GGA-PBE gives Al2Ge2O7 [C2/c] a density of 3.947 g/cm³, a mean distance to the nearest neighbour of 1.759 Å, a lattice constant a of 7.285 Å, a lattice constant b of 7.826 Å, a lattice constant c of 9.817 Å and a β of the conventional cell of 110.6 °. In experiments on it, a = 7.132, b = 7.741, c = 9.702 Å (diffraction structure refinement, on the paper's own axes).
GGA-PBEsol gives Pb7Pt4Sb [R3] a density of 13.09 g/cm³, a mean distance to the nearest neighbour of 2.717 Å, a lattice constant a of 9.278 Å, a lattice constant c of 12.01 Å and a mean distance from the Pb site to its 4 nearest neighbours of 2.862 Å.
DFT-LDA gives BaO6SrTi2 [Fm-3m] ((110) biaxial strain, ε = +2.4%) a density of 5.618 g/cm³, a mean distance to the nearest neighbour of 2.122 Å, a shortest distance from Ti to its first shell of neighbours of 1.963 Å, a longest distance from Ti to its first shell of neighbours of 2.001 Å and a strain normal to the (110) plane of -1.436 %.
r2SCAN meta-GGA gives InO4V [Cmmm] a density of 5.662 g/cm³, a mean distance to the nearest neighbour of 1.904 Å, a lattice constant a of 6.580 Å, a lattice constant b of 6.821 Å, a lattice constant c of 3.002 Å and a mean distance from the In site to its 6 nearest neighbours of 2.133 Å. Measurements on InO4V (phase not stated) find a density of 4.61 g/cm³ (crystalline phase).
GGA-PBE predicts that GaP [R-3m] has a density of 3.982 g/cm³, a mean distance to the nearest neighbour of 2.309 Å, a lattice constant a of 3.883 Å, a lattice constant c of 19.30 Å and a shortest distance from Ga to another atom of 2.403 Å. Experiment gives GaP (zincblende, F-43m) a density of 4.13 g/cm³ (300 K).
GGA-PBEsol predicts that WZ AsIn has a density of 5.576 g/cm³, a mean distance to the nearest neighbour of 2.636 Å, a lattice constant a of 4.298 Å, a lattice constant c of 7.063 Å and a mean distance from the In site to its 4 nearest neighbours of 2.638 Å. In experiments on it, a = 4.274 Å (wurtzite). In experiments on AsIn (cubic, F-43m), the density is 5.667 g/cm³ (300 K).
GGA-PBEsol predicts that AlSbV2Y2 [Amm2] (remark: not the ground state) has a density of 5.604 g/cm³, a mean distance to the nearest neighbour of 2.766 Å, a lattice constant a of 5.798 Å, a lattice constant b of 4.084 Å, a lattice constant c of 10.72 Å and a mean distance from the V site to its 5 nearest neighbours of 2.670 Å.
GGA-PBEsol predicts that Cd3GaInO6 [R3m] has a density of 6.491 g/cm³, a mean distance to the nearest neighbour of 2.143 Å, a lattice constant a of 3.474 Å, a lattice constant c of 45.36 Å and a mean distance from the Ga site to its 6 nearest neighbours of 2.182 Å.
GGA-PBEsol gives NTa [P63mc] a density of 12.64 g/cm³, a mean distance to the nearest neighbour of 1.968 Å, a lattice constant a of 3.124 Å, a lattice constant c of 6.061 Å and a shortest distance from Ta to another atom of 1.968 Å. Experiment gives NTa (ε, hexagonal, P-62m) a density of 13800 kg/m³.
GGA-PBEsol predicts that rock-salt ClNa has a density of 2.206 g/cm³, a mean distance to the nearest neighbour of 2.802 Å, a lattice constant a of 5.604 Å and a mean distance from the Na site to its 6 nearest neighbours of 2.802 Å. As measured, it has a density of 2.16 g/cm³ (face-centred cubic) and a = 5.638 Å (rock salt).
GGA-PBEsol gives HfO6Sr2Zr [Fm-3m] a density of 6.432 g/cm³, a mean distance to the nearest neighbour of 2.226 Å, a lattice constant a of 8.236 Å and a mean distance from the Hf site to its 6 nearest neighbours of 2.053 Å.
GGA-PBE gives Ni3Pt [R-3m] a density of 12.40 g/cm³, a mean distance to the nearest neighbour of 2.509 Å, a lattice constant a of 2.634 Å, a lattice constant c of 24.83 Å and a mean distance from the Pt site to its 12 nearest neighbours of 2.652 Å.